Simulation summary

Ag3Cu2F7 [I4/mmm], 16 GPa / r2SCAN / near-Fermi-level density of states (DOS, window half-width ≈ 0.4 eV) 0.276 states/eV per atom
C6H3Cl3 [C2/c], -1.6% biaxial strain in the (001) plane / r²SCAN+D3(BJ) / conduction-band effective mass 3.57 mₑ
NbMo7 [P4/mmm] / WC / near-Fermi-level density of states (DOS, window half-width ≈ 0.2 eV) 0.553 states/eV per atom
Fe2Ni12GaSn [I4/mmm] / MS-B86bl / calculated VBM–CBM gap 0.00 eV
Cd4Pd6SnPb [C2/m] / PBEsol / volume 17.2 Å³ per atom
Mo4CoPt2Ni [Amm2] / MACE-MPA-0 (machine-learned potential) / volume 14.2 Å³ per atom
C6H6IP [P21/m] / HSE03 / calculated minimum direct energy gap 3.644 eV
Sr2RuAlO6 [Fm-3m], (001) plane strained biaxially by -1% / PBEsol+DMFT (remark: not the ground state) / largest paramagnetic-state d-shell local moment at long times 2.284 μB / largest instantaneous d-shell magnetic moment 2.609 μB
MgHgGe2P4 [I-4], +2.4% uniaxial strain along [001] / r2SCAN / conduction-band effective mass 0.12 mₑ
alpha-N [Pa-3] / rev-vdW-DF2 (remark: doubtful: the pseudopotential, basis or grid may have caused an error) / direction-averaged hole mass m_h (harmonic mean) 7.375 mₑ
La6Sn3O2 [I4/mmm] / MACE-MPA-0 (machine-learned potential) / lowest q = 0 optical phonon frequency ν_opt (minus sign if imaginary) 35.08 cm^-1
Sc2AlN3 [Cm] / MACE-MPA-0 (machine-learned potential) / G_Hill 63.81 GPa / modulus of elasticity (Hill average) 166.5 GPa / Hill-averaged Poisson ratio 0.304 / aggregate compressional wave velocity V_P 7.992 km/s / speed of sound (shear waves, polycrystal) 4.237 km/s / Debye temperature Θ_D from the average sound velocity 609.6 K
hexachlorobenzene [P21/c] / r²SCAN+D3(BJ)-ATM / conduction-band effective mass 0.81 mₑ
BiAsTe3 [R3m] / HISS+SOC / calculated VBM–CBM gap 0.19 eV
ordered PbCd0.5Hg0.5Se2 [P3m1] / r2SCAN (remark: doubtful) / direction-averaged hole mass m_h (harmonic mean) 0.680 mₑ
NbWRu2Ni2 [Imm2] / SevenNet-0 (machine-learned potential) / E_f -0.13 eV atom⁻¹
ordered TiCo2Ga0.5Al0.5 [P4/mmm] / LDA / total magnetic moment per atom 0.11 μB per atom
In2S3 [R-3c], +1% uniaxial strain along [11-20], other dimensions held / r2SCAN / direction-averaged hole mass m_h (harmonic mean) 0.717 mₑ / strain-induced change in total energy 0.869 meV atom⁻¹ / σ_uniaxial (tensile > 0) 1.293 GPa
FeNi5Pt [Imm2] / r2SCAN / calculated VBM–CBM gap 0.00 eV
BeMnO2 [I-42d] / PBEsol (remark: not the ground state) / E_f -1.95 eV atom⁻¹
ZnGa2SnO6 [R3] / mBJ / conduction-band effective mass 0.31 mₑ
Bi3InS2Te4 [R3m] / r2SCAN / conduction-band effective mass 0.23 mₑ
gold(III) chloride [P21/c], (001) plane strained biaxially by -0.5% / GW (G₀W₀@r²SCAN) / calculated VBM–CBM gap 3.59 eV
acetonitrile [P21/c], 3 GPa / LDA / direction-averaged hole mass m_h (harmonic mean) 1.913 mₑ
Y3Co3In [Cmcm] / r2SCAN / near-Fermi-level density of states (DOS, window half-width ≈ 0.4 eV) 0.855 states/eV per atom / DOS spin polarization near E_F -27.34 % / G_Hill 28.45 GPa / modulus of elasticity (Hill average) 74.96 GPa / Hill-averaged Poisson ratio 0.317 / aggregate compressional wave velocity V_P 4.043 km/s
TiVS2Se2 [P-3m1], at the lattice parameters of HfVS2Se2 / rVV10+SOC / near-Fermi-level density of states (DOS, window half-width ≈ 0.2 eV) 0.495 states/eV per atom / highest spin moment of any atom 1.166 μB / largest absolute orbital contribution to an atom's magnetic moment 0.015 μB
VSn2Pt2S10 [P-3m1], at the lattice parameters of VSn2Pt2Se10 / TASK / near-Fermi-level density of states (DOS, window half-width ≈ 0.4 eV) 0.223 states/eV per atom / DOS spin polarization near E_F 78.05 % / highest spin moment of any atom 1.920 μB
Mg2Pb5S5Se2 [Cm], at the lattice parameters of Mg2Cd5S5Se2 / HSE06 / calculated minimum direct energy gap 1.739 eV / median photon energy hν for optical transitions 4.089 eV
Ir5Ni3 [I-4m2] / HSE06 / near-Fermi-level density of states (DOS, window half-width ≈ 0.2 eV) 1.105 states/eV per atom
AuSn2Bi [P21/m] / PET-OMat-S (machine-learned potential) (remark: without LO-TO splitting) / highest Γ-point phonon frequency 116 cm^-1
TiPt2S5Se [Cm], +1.5% uniaxial strain along [100] / HSE06+D3(BJ) / calculated minimum direct energy gap 1.429 eV
InGaS3 [Cmc21] / r²SCAN+D3(BJ) / cell parameter a 3.763 Å / b lattice parameter 19.20 Å / unit cell dimension c 6.153 Å / density ρ 4.194 g/cm³ / average nearest-neighbor distance 2.327 Å / shortest bond length from In to its first coordination sphere 2.543 Å; vs experimental value: a = 3.811, b = 19.06, c = 6.194 Å (on the paper's own axes)